β-gallium oxide (C2/m, No. 12), phosphorus dopant on a gallium site, tetrahedral Ga site, q = +2, free-carrier scattering neglected, defect concentration 1 × 10²⁰ cm⁻³, lattice parameters b < c < a by HSE06 (partly with r2SCAN force constants) + T-matrix and Boltzmann transport (remark: the same calculation in r2SCAN missed its lab check on dopants that give free carriers; the defect's scattering is probably a little low) -> lattice thermal conductivity at 300 K (along a) 10.4 W/(m K), lattice thermal conductivity at 300 K (along b) 16.2 W/(m K), lattice thermal conductivity at 300 K (perpendicular to a and b) 14.3 W/(m K)
YSn2 (Cmcm), axes c < a < b by DFT-r2SCAN -> lattice constant a 4.404 Å, lattice constant b 16.620 Å, lattice constant c 4.324 Å; vs lab value: a = 4.398, b = 16.32, c = 4.304 Å (on the paper's own axes)